DFT results

rock-salt TiN (Fm-3m), +0.5% biaxial strain in the (110) plane
functional: GGA-PBEsol
N(E) within ~0.2 eV of EF: 0.408 states/eV per atom
Fermi-surface average of vF: 7.233 10⁵ m/s
direction-averaged Drude plasma frequency: 7.855 eV
orientation-averaged ρλ product: 6.019 10⁻¹⁶ Ω m²
energy relative to the unstrained structure: 0.871 meV per atom
average in-plane normal stress (+ tensile, − compressive): 3.026 GPa
experiment: unstrained TiN (Fm-3m): plasma energy = 7 eV

aluminum antimonide AlSb (F-43m, No. 216), under uniaxial strain of +3% in the [110] direction
functional: HSE
calculated Eg^dir: 2.107 eV
experiment: unstrained AlSb (zincblende, F-43m): smallest direct gap = 2.22 eV (298 K, electroreflectance)

Au2Na (Fd-3m)
functional: PET-OMAD-S (machine-learned potential)
Voigt–Reuss–Hill shear modulus: 29.65 GPa
E_Hill: 79.48 GPa
elastic stiffness coefficient c11: 110.4 GPa
elastic stiffness coefficient c12: 69.22 GPa
elastic stiffness coefficient c44: 37.88 GPa
Voigt-Reuss-Hill Poisson ratio ν_VRH: 0.340

lithium scandium sulfide LiScS₂ (R-3m, No. 166), P = 2 GPa
functional: GGA-PBEsol
remark: without LO-TO splitting
highest phonon wavenumber at q = 0 (without LO–TO splitting): 375 cm-1

cubic ZnS, P = 3 GPa
functional: PBE0@PBE
calculated bandgap energy: 4.33 eV
experiment: ZnS (zincblende, F-43m) at ambient pressure: band gap = 3.66 eV (300 K, direct)

epsilon-ZrH2 (I4/mmm)
functional: r²SCAN
product of resistivity and electron mean free path in the ab plane: 19.84 10⁻¹⁶ Ω m²
c-axis resistivity–mean free path product: 18.55 10⁻¹⁶ Ω m²

YAg2Sn (Fm-3m)
functional: optB88-vdW
ΔHf: -0.34 eV atom⁻¹

strontium germanide SrGe₂ (P6/mmm, No. 191)
functional: MACE-MPA-0 (machine-learned potential)
ΔHf: -0.44 eV atom⁻¹

lithium calcium fluoride LiCaF₃ (Pm-3m, No. 221)
functional: DFT-LDA
ΔHf: -3.60 eV atom⁻¹

brucite MgH₂O₂, under uniaxial strain of -0.5% in the [11-20] direction
functional: PBE+D3(BJ)
bulk modulus B0: 58 GPa
experiment: unstrained MgH2O2 (brucite, P-3m1): bulk modulus = 42 GPa

bismuth scandium indium nitride BiScInN₃ (I4mm, No. 107)
functional: GGA-PBEsol
N(E) within ~0.2 eV of EF: 0.101 states/eV per atom

delafossite CuInO2 (R-3m)
functional: GGA-PBEsol
Voigt–Reuss–Hill shear modulus: 36.67 GPa
E_Hill: 100.8 GPa
elastic stiffness coefficient c11: 177.6 GPa
elastic stiffness coefficient c12: 77.67 GPa
elastic stiffness coefficient c13: 109.0 GPa
elastic stiffness coefficient c33: 337.1 GPa

BN (F-43m, No. 216)
functional: GGA-PBE
average volume per atom: 6.0 Å^3/atom
experiment: volume = 5.91 Å³/atom (diffraction)

tantalum titanium carbide TaTiC₂ (R-3m, No. 166)
functional: PET-OMAD-S (machine-learned potential)
ΔHf: -0.88 eV atom⁻¹

wurtzite CdSe (P63mc), -1% biaxial strain in the (0001) plane
functional: Stillinger-Weber (force field)
energy relative to the unstrained structure: 2.010 meV per atom
average in-plane normal stress (+ tensile, − compressive): -1.174 GPa

TlSe-type TlInS₂
functional: r²SCAN+rVV10
remark: doubtful: it includes the strain energy of another functional's geometry
ΔHf: -0.73 eV atom⁻¹